Simulation summary

In the lab, Au (Fm-3m) shows a volume of 16.96 Å³/atom (diffraction). Au was studied in SCAN, where its cell volume per atom equals 17.1 Å3/atom.
NbMoS2Se2 (P3m1) was studied in PBE+D3(BJ), where its mass density equals 5.951 g/cm^3, its average nearest-neighbour interatomic distance equals 2.475 angstrom, its a-axis lattice constant equals 3.286 angstrom, its unit cell dimension c equals 12.26 angstrom and its ⟨d⟩ from the Nb site to its 6 NNs equals 2.515 angstrom.
ordered Hf0.5Ti0.5NbN2 (No. 10) (biaxial ε∥ = -0.75%, (001) plane) was studied in DFT-PBEsol, where its a-axis lattice constant equals 5.287 angstrom, its unit cell dimension b equals 3.063 angstrom, its unit cell dimension c equals 5.410 angstrom, its mass density equals 9.389 g/cm^3, its average nearest-neighbour interatomic distance equals 2.154 angstrom and its minimum first-shell coordination distance d_min of Hf equals 2.172 angstrom.
YAlO3 (No. 140) was studied in HSE06@PBE, where its theoretical minimum direct band gap equals 5.570 eV.